DFT results

C$_2$H$_2$N$_6$O$_4$ [P2$_1$/c, No. 14] was studied in r2SCAN+rVV10, where its volume equals 10.6 Å³ per atom. Experimentally, it has a volume of 11.47 Å³/atom (293 K, diffraction).
Within PET-OMat-S (machine-learned potential), CrAu$_3$ [Pm$\bar{3}$m, No. 221] (+1% biaxial strain parallel to (001)) is found to have a strain energy of 0.671 meV atom⁻¹ and an average in-plane stress (σ$_{xx}$ + σ$_{yy}$)/2 (tensile > 0) of 0.603 GPa.